Compound  Space group  Case  experiment  Theory  Remark  Result
Rb2Cd2SbBi  P4mm  -  -  HSE06  -  calculated band gap 0.00 eV
Au1 Cu1 In1 Ni1  P4₂/mmc  -  -  r2SCAN  -  density of states within about 0.4 eV of the Fermi energy 0.393 states/eV per atom
Nb3 Ru1  Cmcm  -  -  PBEsol  -  V/N 16.3 Å3/atom
Cd1 Cu2 Ge1 S4  I-42m  -  Cd1 Cu2 Ge1 S4 (Pmn21): volume 19.85 Å³/atom (diffraction)  PBEsol  -  V/N 19.5 Å3/atom
Ir1 S1 Sn1  P2₁/c  -  -  HSE06  -  D_calc 10.22 g/cm³; mean nearest-neighbor separation 2.422 Å; unit cell dimension a 6.223 Å; unit-cell edge length b 6.174 Å; length of lattice vector c 6.235 Å; angle between the a and c axes of the conventional cell 111.5 deg
tetragonal YNbO4  I41/a  -  -  r2SCAN  doubtful: two programs disagree under PBEsol  193 nm extinction coefficient 0.821
inverse Heusler Fe₂CoSi  -  -  -  PBEsol  -  density of states within about 0.4 eV of the Fermi energy 0.588 states/eV per atom; spin polarization near E_F 4.04 %; largest on-site spin moment 2.580 μB
CaSn2Se3  P-3m1  -  -  r2SCAN  -  directional harmonic mean hole mass ⟨1/m_h*⟩⁻¹ 0.170 m₀
Al2 As1 Bi1 H2 Rb2  Pm  SL with (m, n) = (1, 1)  -  PBEsol  -  CBM effective mass 0.13 m₀
B2 PdAl  -  -  PdAl (phase not stated): formation enthalpy -180 kJ/mol  RPA@r2SCAN  -  E_f -0.90 eV atom⁻¹
P1 Si1  -  2D form  -  HSEsol  -  electron affinity (EA) 4.38 eV
Al1 La4 Zn2  R-3m  -  -  r2SCAN  -  E_f -0.24 eV atom⁻¹
Hf1 Lu1 Mn1 Ni2  Pmmm  SL with (m, n) = (1, 1)  -  PBEsol  -  E_f -0.27 eV atom⁻¹
Co2 Fe3 Mn3  P2₁/m  SL with (m, n) = (2, 2)  -  PET-OMat-S (machine-learned potential)  -  V/N 10.3 Å3/atom
As2 S1 Te2  -  2D form, two monolayers in the same orientation, tellurium above arsenic  -  r2SCAN+rVV10  -  valence band maximum below the vacuum level 4.93 eV
LuGe  Cmcm  -  -  r2SCAN+SOC  -  density of states within about 0.4 eV of the Fermi energy 0.404 states/eV per atom
Cd1 Ni1 Pt1 Ti1  I-4m2  -  -  MACE-MPA-0 (machine-learned potential)  -  V/N 15.4 Å3/atom
Si1 Ta1 Ti1  P4/nbm  SL with (m, n) = (2, 2)  -  PBEsol  -  E_f -0.69 eV atom⁻¹
PdCuTe2Se2  P2/m  1 + 1 superlattice  -  HSE06  -  E_f -0.13 eV atom⁻¹
Mg1 N3 Sb1 Zn1  Cm  SL with (m, n) = (1, 1)  -  HSE06  -  average nearest-neighbor distance around Zn (CN = 4) 2.076 Å; average nearest-neighbor distance around Mg (CN = 4) 2.084 Å
K1 Nb2 O6 Rb1  Amm2  SL with (m, n) = (2, 2)  -  M08-HX  -  calculated band gap 6.85 eV
MgCdGe2P4  R3m  1 + 1 superlattice  -  PET-MAD-S 1.6 (machine-learned potential)  -  incompressibility 60 GPa
Cu3 Si1 Sr1  P4/nmm  -  -  SevenNet-0 (machine-learned potential)  -  shear modulus (VRH average) 29.31 GPa; Young's modulus (Voigt–Reuss–Hill average) 77.65 GPa; elastic tensor component C11 95.26 GPa; elastic tensor component C12 56.70 GPa; elastic tensor component C13 61.93 GPa; elastic tensor component C33 118.7 GPa
Pt1 Si2 Zr1  Cmcm  -  -  HSE06  -  E_f -0.95 eV atom⁻¹